DFT results

Sc₆Ni₅Ru (100) surface (Cmmm); DFT (r2SCAN) (remark: on (100)); barrier to splitting gaseous H2S in r2SCAN: 0.00 eV
Ta₂V₂C₃ (C2/m); DFT (r2SCAN); shear modulus: 144 GPa; Young's modulus: 361 GPa
Gd3CdAlS7 (P63); DFT (r2SCAN) (remark: the magnetic order is undecided); net moment: 0.00 μB/atom
Mg₂GaCr₃S₈ (R3̄m); r2SCAN+rVV10; largest atomic moment: 2.77 μB; magnetisation: 0.00 T; lead of parallel spins over the best other order: -10 meV per magnetic atom
ordered SnSe₀.₂₅S₀.₇₅ (Pm); r2SCAN+rVV10; density: 5.34 g/cm³; energy above competing phases: 4 meV/atom; cohesive energy: 3.73 eV/atom
In2AlN3 (Cmc21), Pd on Al's site; r2SCAN, against HSE06's band edges; defect's donor level, below the conduction-band bottom: 0.86 eV; defect's deepest level, from the nearer band edge: 0.86 eV
Hf₉Mo₄Ge (P6₃/mmc); DFT (r2SCAN); density: 12.18 g/cm³; energy above competing phases: -5 meV/atom; cohesive energy: 6.21 eV/atom; states at Fermi level: 0.57 per eV per atom
Fe3Pt4Ga (Pmmm), (001) surface; DFT (r2SCAN); surface energy: 1.84 J/m2
Fe₅SiB₂ (103) surface (I4/mcm); DFT (r2SCAN); surface energy: 2.48 J/m2
K8Li8Pb7GeF48 (P312); PBE0; density: 3.92 g/cm³; energy above competing phases: 1 meV/atom
SrCu3Sb2 (C2/m); r2SCAN, from the Fermi surface; mean plasma frequency: 3.18 eV
Mg₂SnSe₄ (Pnma); DFT (r2SCAN); volume: 25.3 Å³/atom
SO2 (Aea2); hybrid DFT (HSE06); computed band gap: 4.09 eV
LiNO₃ (R3̄c); DD-RSH-CAM; computed band gap: 8.55 eV
YGe2 (Cmmm), dilute As solute; DFT (r2SCAN); heat of solution of As: -0.76 eV; heat of solution of As at saturation: 0.81 eV; change of volume by one atom of As: 1.0 Å³
LaAg(CO₃)₂ (C2/c); an estimate of Ce³⁺'s light (PBEsol ΔSCF and a learned potential's force constants, scaled to measurement); estimated energy of Ce³⁺'s 5d-4f emission: 3.51 eV
stannite-type Ag₂ZnGeS₄; r2SCAN+rVV10; bulk modulus: 70 GPa
CuSn2Sb3 (Cc); r2SCAN+rVV10; shear modulus: 24 GPa; Young's modulus: 62 GPa
In₂TeSe₂ (100) surface (I4₁md); r2SCAN+rVV10; ionization energy: 5.39 eV
Sc2SBr2 (R-3m); r2SCAN+rVV10; barrier to sliding: 0.99 meV/Å²; barrier to sliding, at the harder gap if there are two: 0.99 meV/Å²
Co₂Al₅ (P6₃/mmc), neutral cobalt-site vacancy, Co-rich; DFT (r2SCAN); defect formation energy: 1.23 eV
YPaO₄ (I4₁/amd); DFT (r2SCAN); density: 8.26 g/cm³; cohesive energy: 7.66 eV/atom
La₃CuSiS₇ (P6₃); r2SCAN with spin-orbit coupling; spin splitting at the valence edge in r2SCAN: 20 meV; spin splitting at the conduction edge in r2SCAN: 0.000 meV; valley splitting of the valence edge in r2SCAN: 20 meV
Mg₂ZnS₃ (Cmc2₁); r2SCAN+rVV10; energy of formation: -1.41 eV/atom